DFT results

optB88-vdW gives HgPNI2 (Amm2) (remark: doubtful) a hole effective mass (harmonic mean over directions) of 0.813 m_e.

PBE+U gives titanium vanadium oxide (TiVO4) (P2_1/m) a total magnetic moment per atom of 0.17 μB per atom.

LDA predicts that intermetallic HgBi3 (Pm-3m) has a density of states N(E) averaged over approximately EF ± 0.2 eV of 0.634 states/eV per atom.

LDA gives TiTaCN (R3m) (under an applied pressure of 6 GPa) a V/N of 9.9 Å³/atom.

optB88-vdW gives intermetallic CoPtPdZn (Pmm2) (+2% equibiaxial strain in (100)) a density of states at the Fermi level of 0.978 states/eV per atom, an avg. Fermi velocity vF of 2.570 10⁵ m/s, a spin polarization near the Fermi level of -70.95 % and a maximum site-projected spin moment of 1.910 Bohr magnetons.

MACE-MPA-0+D3(BJ) (machine-learned potential) predicts that β-Zn2V2O7 (C2/m) (-3.6% uniaxial strain along [100], other dimensions held) has a strain energy per atom of 7.668 meV atom⁻¹ and a σ_uniaxial (tensile > 0) of -5.928 GPa.

GW (G₀W₀@PBE) predicts that tin oxide (SnO2) (P6_222) has a calculated energy band gap of 3.95 eV. Experiment gives SnO2 (P42/mnm) a band gap of 3.5 eV (approximate).

PBEsol predicts that an isolated sheet of TiMo3S6Se2 (strained +3% along both in-plane axes) (remark: doubtful) has an electron affinity χ of 5.87 eV.

HSE06@PBE gives potassium molybdenum bromide (K3MoBr6) (Fm-3m) a calculated energy band gap of 3.26 eV.

PBEsol gives intermetallic CoPd (P-6m2) a V/N of 12.8 Å³/atom.

PBE+D3(BJ) predicts that Zr2Pd3AlCl2 (I-4m2) (at 0.5 GPa) has a density of states N(E) averaged over approximately EF ± 0.2 eV of 0.533 states/eV per atom.

PBE gives Al6PAs3Sb2 (P3m1) (under an applied pressure of 4 GPa) a calculated Eg^dir of 0.505 eV.

MACE-MPA-0 (machine-learned potential) predicts that scandium gallium aluminum nitride (ScGaAl2N4) (Pm) has a Voigt–Reuss–Hill shear modulus of 76.53 GPa and a polycrystalline Young's modulus (Hill) of 197.8 GPa.

PBE predicts that In3P2Sb (C222_1) has a crystal density of 4.957 g/cm^3, a nearest-neighbor distance averaged over all atoms of 2.636 angstrom, a unit cell dimension a of 6.198 angstrom, a length of lattice vector b of 18.45 angstrom and a c of 6.189 angstrom.

MACE-MPA-0 (machine-learned potential) predicts that pyrochlore Cd2Nb2O7 has a Voigt–Reuss–Hill shear modulus of 73.05 GPa, a polycrystalline Young's modulus (Hill) of 188.9 GPa, an elastic tensor component C11 of 245.5 GPa, an elastic tensor component C12 of 105.9 GPa, an elastic tensor component C44 of 75.27 GPa and a Poisson's ratio νH in the Hill approximation of 0.293.

PBE predicts that La3Ti2N3O4 (I-4m2) (uniaxial [001] strain of -0.5%) has a hole effective mass (harmonic mean over directions) of 0.566 m_e.

PBE predicts that In2SbAs (P-4m2) (uniaxial [001] strain of -1.5%) has an average transverse strain of 0.541 %.

PBEsol+U gives wurtzite CdO (remark: without LO-TO splitting) a highest-frequency Γ mode without LO–TO splitting of 435 1/cm. In experiments on CdO (rocksalt, Fm-3m), the highest zone-centre phonon is 262 cm⁻¹ (infrared measurements).

GW (G₀W₀@PBE) predicts that aluminum gallium antimonide (AlGaSb2) (P3m1) has a calculated Eg^dir of 0.739 eV.

GFN1-xTB (tight binding) predicts that wurtzite InN (P6_3mc) has a bulk modulus of 77 GPa. As measured, it has a bulk modulus of 144 GPa (wurtzite, X-ray diffraction).

PET-OMat-S (machine-learned potential) gives Na6CTe (P-6m2) an E_f of 0.17 eV atom⁻¹.

LDA gives NiPdGeSi (Pm) an E_f of -0.52 eV atom⁻¹.

PET-OMat-S (machine-learned potential) predicts that PbSnS2 (R-3m) (+1% biaxial strain in the (11-20) plane) has a V/N of 26.3 Å³/atom.

PW91 predicts that hafnium zirconium nitride (HfZrN2) (P-6m2) has a calculated energy band gap of 0.00 eV.